Simulation summary

compound, space group, system, functional, remark, result, observed
InSc2S, "R-3m, rhombohedral", -, HSE06, -, lowest zone-center optical phonon frequency (negative if imaginary) 104.9 cm-1, -
CuAg2Co, "P4/mmm, tetragonal", -, HSE06, -, DOS near EF (about ±0.2 eV) 0.281 states/eV per atom; spin polarisation of the electronic states near the Fermi level -16.26 %; maximum local spin moment 2.416 μB, -
PdY3Mg3Si2, "P-62m, hexagonal", -, GGA-PBEsol, -, atomic volume 21 Å^3/atom, -
BaGe2 (barium digermanide), "P-3m1, trigonal", -, GGA-PBEsol, -, DOS near EF (about ±0.2 eV) 0.164 states/eV per atom; average Fermi velocity 4.273 10⁵ m/s, -
Bi2O2Se, I4/mmm, -, GGA-PBEsol, -, "lowest zone-center optical phonon frequency (negative if imaginary) 54.78 cm-1; κl,avg (300 K) 2.802 W/m-K; c-axis lattice thermal conductivity at 300 K 1.511 W/m-K; direction-averaged lattice contribution to the thermal conductivity at 300 K with every element isotopically pure 2.822 W/m-K", "thermal conductivity 1 W/(m K) (polycrystal, 295 K, measured total), thermal conductivity 0.92 W/(m K) (single crystal, along c, 300 K, frequency-domain thermoreflectance)"
Lu2PdZnO6, R-3, -, WC, -, atomic volume 12 Å^3/atom, -
PbAgSeF, "P4/nmm, tetragonal", -1% biaxial strain in the (001) plane, N12, -, strain energy 1.056 meV atom⁻¹; mean in-plane stress σ∥ (positive = tensile) -0.779 GPa, -
Cu3CaGe, "P4mm, tetragonal", -, r²SCAN, -, atomic volume 17 Å^3/atom, -
L12 Pt3Ag, Pm-3m, -, HSEsol, -, lowest zone-center optical phonon frequency (negative if imaginary) 130.7 cm-1, -
Pd5Rh, "P4/mmm, tetragonal", "-3% biaxial strain in the (100) plane, other dimensions held", r²SCAN, without LO-TO splitting, ω_max(Γ) 259 cm-1, -
Hf2N2Se, "Immm, orthorhombic", -, MVS, -, "theoretical direct gap Eg,dir 2.702 eV", -
GaIn4P2As3, I-4m2, -, PET-MAD-S 1.6 (machine-learned potential), -, ΔEf -0.4 eV/atom, -